Q: What does r2SCAN give for hexagonal MnFe₆Ge₆ (P6/mmm) (under uniaxial strain of -1% in the [112̄0] direction)?
A: The density of states within about 0.4 eV of the Fermi energy is 0.446 states/eV per atom, the spin polarization P close to the Fermi level is -22.43 %, the maximum local spin moment is 3.936 μ_B, the strain energy E_s is 1.054 meV atom⁻¹ and the longitudinal stress in uniaxial tension (+) or compression (−) is -2.355 GPa.

Task: estimate the PBEsol result for tetragonal Sr₄Sc₂C (I4₁/amd).
Answer: density of states within about 0.4 eV of the Fermi energy 2.043 states/eV per atom

Task: estimate the r2SCAN result for La4FeCuCo2Ge8 (Cm) (at 5 GPa).
Answer: density of states within about 0.4 eV of the Fermi energy 0.491 states/eV per atom

Task: estimate the r2SCAN result for tetragonal ScMn₂Al₅ (I4/mmm).
Answer: density of states within about 0.4 eV of the Fermi energy 0.388 states/eV per atom and maximum local spin moment 3.110 μ_B

Task: estimate the LDA+SOC result for hexagonal LaRh₆Ge₄ (P6̄m2).
Answer: density of states within about 0.4 eV of the Fermi energy 0.427 states/eV per atom

Q: What does PBEsol give for orthorhombic Al₂B₅N₄P₃ (Imm2)?
A: The density of states within about 0.4 eV of the Fermi energy is 0.180 states/eV per atom.

Q: What does PBEsol give for orthorhombic Nb₅Ir₇ (Pmm2) (under uniaxial strain of -1.2% in the [010] direction)?
A: The density of states within about 0.4 eV of the Fermi energy is 0.802 states/eV per atom, the strain energy E_s is 2.830 meV atom⁻¹ and the longitudinal stress in uniaxial tension (+) or compression (−) is -5.026 GPa.

Q: What does r2SCAN+rVV10 give for monoclinic HfZrW₂Se₂Te₆ (Pm)?
A: The density of states within about 0.4 eV of the Fermi energy is 0.578 states/eV per atom.

Q: What does vdW-DF-cx give for Ti2Ag (Cmcm)?
A: The density of states within about 0.4 eV of the Fermi energy is 1.366 states/eV per atom, the spin polarization P close to the Fermi level is 0.34 % and the maximum local spin moment is 0.059 μ_B.

Q: What does PBEsol+SOC give for triclinic Cu₃P₂O₈ (P1̄) (remark: not the ground state)?
A: The density of states within about 0.4 eV of the Fermi energy is 0.334 states/eV per atom, the maximum local spin moment is 0.538 μ_B and the magnitude of the largest atomic orbital magnetic moment is 0.037 μ_B.
Experiment gives Cu3P2O8 (P-1) an ordered moment of 0.68 μB (for Cu).

Q: What does TM give for MnGa2SbO8 (Cmmm)?
A: The density of states within about 0.4 eV of the Fermi energy is 0.267 states/eV per atom, the spin polarization P close to the Fermi level is 68.32 % and the maximum local spin moment is 2.369 μ_B.

Q: What does HSE06 give for orthorhombic Ce₂PdPt₅Al₄ (Cmmm) (with the lattice vectors of Ca₂PdPt₅Al₄) (remark: doubtful)?
A: The density of states within about 0.4 eV of the Fermi energy is 0.365 states/eV per atom.

Task: estimate the PBEsol result for trigonal Cr₅S₆ (remark: not the ground state).
Answer: density of states within about 0.4 eV of the Fermi energy 0.720 states/eV per atom, spin polarization P close to the Fermi level 5.22 % and maximum local spin moment 2.311 μ_B
Experiment gives it an ordered moment of 2.77 μB (for Cr, 4.2 K, Cr II site).

Task: estimate the r2SCAN result for trigonal VTi₂Si₃C₆ (P3m1) (P = 4 GPa).
Answer: density of states within about 0.4 eV of the Fermi energy 0.271 states/eV per atom

Task: estimate the r2SCAN result for tetragonal Nb₂AlW₁₂ (I4/m) (+3% [110]/[001] shear strain).
Answer: density of states within about 0.4 eV of the Fermi energy 0.546 states/eV per atom, strain energy E_s 5.180 meV atom⁻¹ and shearing stress 3.475 GPa

Q: What does r2SCAN give for rhombohedral Y₃Pd₂Ga₇ (R3̄m) (with the lattice vectors of Y₃Pd₂Al₇)?
A: The density of states within about 0.4 eV of the Fermi energy is 0.411 states/eV per atom.

Task: estimate the rev-vdW-DF2 result for SnMo2S8 (P-3m1).
Answer: density of states within about 0.4 eV of the Fermi energy 0.550 states/eV per atom

Q: What does r2SCAN give for rhombohedral LiNi₅ (R32) (spin-unpolarized)?
A: The density of states within about 0.4 eV of the Fermi energy is 1.863 states/eV per atom.

Task: estimate the SOGGA result for orthorhombic ZrTiTa₂Si₄Ge₄ (Pmm2).
Answer: density of states within about 0.4 eV of the Fermi energy 0.513 states/eV per atom

Q: What does rVV10 give for triclinic Ta₂SnS₆ (P1̄)?
A: The density of states within about 0.4 eV of the Fermi energy is 0.213 states/eV per atom and the energy relative to the ordered C2/m structure is 21.01 meV atom⁻¹.

Task: estimate the HSEsol result for orthorhombic WRu₆Al₅ (Cmmm).
Answer: density of states within about 0.4 eV of the Fermi energy 0.335 states/eV per atom

Task: estimate the r2SCAN result for Mg2ScNi9 (R-3m).
Answer: density of states within about 0.4 eV of the Fermi energy 0.880 states/eV per atom, spin polarization P close to the Fermi level -37.57 % and maximum local spin moment 0.376 μ_B

Task: estimate the r2SCAN result for orthorhombic Ti₆Co₅Ni (Immm).
Answer: density of states within about 0.4 eV of the Fermi energy 0.716 states/eV per atom, spin polarization P close to the Fermi level 30.81 % and maximum local spin moment 1.424 μ_B

Q: What does r2SCAN give for orthorhombic MnPd₁₁ (Immm) (spin-unpolarized)?
A: The density of states within about 0.4 eV of the Fermi energy is 1.602 states/eV per atom.

Task: estimate the r2SCAN+rVV10 result for Pb5SnS5Te (P3m1) (-1.5% biaxial strain in the (0001) plane, other dimensions held).
Answer: density of states within about 0.4 eV of the Fermi energy 0.055 states/eV per atom, strain energy E_s 3.965 meV atom⁻¹ and mean in-plane stress (negative in compression) -1.425 GPa

Q: What does HSE06 give for orthorhombic CoIn₂ (Fddd) (P = 7.5 GPa)?
A: The density of states within about 0.4 eV of the Fermi energy is 0.444 states/eV per atom.

Q: What does rVV10 give for triclinic C₁₂H₈N₂Te₄ (P1̄)?
A: The density of states within about 0.4 eV of the Fermi energy is 0.107 states/eV per atom, the VRH shear modulus G is 10.21 GPa, the Young's modulus E in the Hill approximation is 26.54 GPa and the Poisson's ratio (Hill) is 0.299.

Task: estimate the BEEF-vdW result for orthorhombic Ta₆CrMo₅ (Immm) (+3% biaxial strain parallel to (010)).
Answer: density of states within about 0.4 eV of the Fermi energy 0.863 states/eV per atom

Q: What does GAM give for tetragonal Ti₂TaNbCu₂Al₁₀ (I4/mmm)?
A: The density of states within about 0.4 eV of the Fermi energy is 0.671 states/eV per atom.

Task: estimate the r2SCAN result for Ga6AlN3Sb4 (R3m).
Answer: density of states within about 0.4 eV of the Fermi energy 0.184 states/eV per atom

Task: estimate the LDA result for TaNbSi2P2 (Pm) (on the lattice of TaNbAs2P2) (remark: doubtful: a control may not isolate what it is meant to, or may not be quite as described).
Answer: density of states within about 0.4 eV of the Fermi energy 0.470 states/eV per atom

Task: estimate the optB88-vdW result for orthorhombic In₈As₃Sb₅ (C222) (with the lattice vectors of In₈P₃Sb₅).
Answer: density of states within about 0.4 eV of the Fermi energy 0.406 states/eV per atom